First-principles data

According to HSE06, NpP2 (#129) has a calculated E_gap of 0.00 eV. At the HSE06 level, CsRbCa2Bi2 (#99) shows a heat of formation of -0.82 eV per atom. According to HSE06, CaPdPO6 (#149) has a minimum optical phonon frequency ω_min at the Γ point (imaginary modes negative) of 185.7 cm^-1. At the HSE06 level, Fr9SbAs2 (#71) shows an atomic volume of 49.8 A^3/atom. At the HSE06 level, Zr6RuRh (I4/mmm) (-3.6% biaxial strain in the (001) plane) shows a calculated E_gap of 0.00 eV. At the PBEsol level, Ta3Co5 (#65) shows an atomic volume of 12.7 A^3/atom. According to r²SCAN, ZrTiV3Ir (#160) has a cell length a of 5.086 Å, a c-axis lattice parameter of 12.61 Å, a crystal density of 8.535 g/cc and a mean distance to the closest neighbouring atom of 2.690 Å. According to r²SCAN, Ir3Pd5 (#15) has a D(E) averaged from about 0.4 eV below to about 0.4 eV above EF of 1.410 states/eV per atom and a total energy with respect to the P4/mmm structure of 8.93 meV atom⁻¹. As measured, unstrained Li3PO4 (Pnma) has an optical gap of 8.16 eV (single crystal, 293 K, optical absorption edge at K = 100 cm-1). At the GW (G₀W₀@PBEsol) level, β-lithium phosphate (#31) (uniaxial ε_[100] = -3%, ε⊥ = 0) shows a calculated E_gap of 9.10 eV. According to r2SCANh, LaIrH6 (#166) has an atomic volume of 9.4 A^3/atom. According to r2SCAN+rVV10, VPt2SSe5 (P3m1) has a heat of formation of -0.57 eV per atom. At the r²SCAN level, In2NBi (#156) shows an atomic volume of 24.1 A^3/atom. According to HSE06, Sc2In2N3F3 (C2) has a photon energy at which the absorption coefficient reaches 10 μm⁻¹ of 3.682 eV, a reflectance (589 nm) of 15.14 %, a refractive index at 589 nm of 2.274, an extinction coefficient k at 589 nm of 0.000, a refractive index at 193 nm of 1.985 and an extinction coefficient k at 193 nm of 1.319. According to SCAN, SrAgAuSiTe3Se (#1) (remark: doubtful: it includes the strain energy of another functional's geometry) has a heat of formation of -0.60 eV per atom. According to PBEsol, HfTaNb2Ni4Si8 (I4mm) (no spin) has an atomic volume of 13.7 A^3/atom. At the GFN1-xTB (tight binding) level, AlGa4NP4 (#160) (under biaxial strain of -1.5% in the (0001) plane) shows an atomic volume of 20.0 A^3/atom. At the PET-MAD-S 1.6 (machine-learned potential) level, TaMoW2 (#225) shows a polycrystalline longitudinal sound velocity of 4.489 km s⁻¹, a transverse elastic wave velocity in the polycrystal of 2.403 km s⁻¹ and a θD from the mean sound velocity of 315.2 K. According to vdW-DF2, FrCrF6 (#166) (non-spin-polarized) has a calculated E_gap of 0.00 eV. At the SevenNet-l3i5 (machine-learned potential) level, MnAu2Ag6 (#2) (uniaxial ε_[100] = +2%, ε⊥ = 0) shows an E(ε) − E(0) of 2.616 meV atom⁻¹ and a longitudinal stress in uniaxial tension (+) or compression (−) of 2.322 GPa. According to r²SCAN, Mg3WN4 (#12) (under biaxial strain of +0.5% in the (001) plane) has an atomic volume of 12.1 A^3/atom. According to HSEsol, InTe2 (#164) (under biaxial strain of -0.5% in the (10-10) plane) has a calculated E_gap of 0.00 eV. At the r2SCAN+D3(BJ) level, VOBr2 (Immm) (spins ferromagnetic) shows a heat of formation of -1.74 eV per atom. According to PBEsol, CaSn2Te3 (#71) has a bulk modulus K of 45 GPa. According to LDA, MnNi2Mg3 (#123) (remark: not the ground state; doubtful: it includes the strain energy of another functional's geometry) has a heat of formation of 0.15 eV per atom. According to EAM (force field), Ti5Mo4Al (#123) has an atomic volume of 16.7 A^3/atom. At the PET-OMat-S (machine-learned potential) level, LiLaPd (P-62m) shows an atomic volume of 22.7 A^3/atom. At the r²SCAN level, TaCo2 (#65) shows a heat of formation of -0.08 eV per atom. At the r²SCAN level, Ru2IrO6 (#164) (under biaxial strain of +1.6% in the (0001) plane) (remark: doubtful) shows an E(ε) − E(0) of 7.471 meV atom⁻¹. According to PBEsol, Pb3CdSe4 (#139) has a minimum optical phonon frequency ω_min at the Γ point (imaginary modes negative) of -26.64 cm^-1, a reflectance (589 nm) of 56.68 %, a refractive index at 589 nm of 5.177, a refractive index at 193 nm of 1.166 and an extinction coefficient k at 193 nm of 1.577. According to PET-OMat-S+D3(BJ) (machine-learned potential), C3I3N3 (R-3c) has an atomic volume of 20.8 A^3/atom. At the PBEsol level, ScAuTe2 (R-3m) (remark: doubtful: the cell is unstable against strain in DFT) shows an elastic tensor component C11 of 100.4 GPa, an elastic tensor component C12 of 49.14 GPa, an elastic tensor component C13 of 62.90 GPa, an elastic tensor component C33 of 92.55 GPa and an elastic tensor component C44 of -16.35 GPa. Measurements on KNbO3 (orthorhombic, Amm2) find a bulk modulus of 143 GPa (300 K, isothermal, Murnaghan fit to 12 GPa, high-pressure X-ray diffraction). According to r²SCAN, rhombohedral potassium niobate has a bulk modulus K of 125 GPa.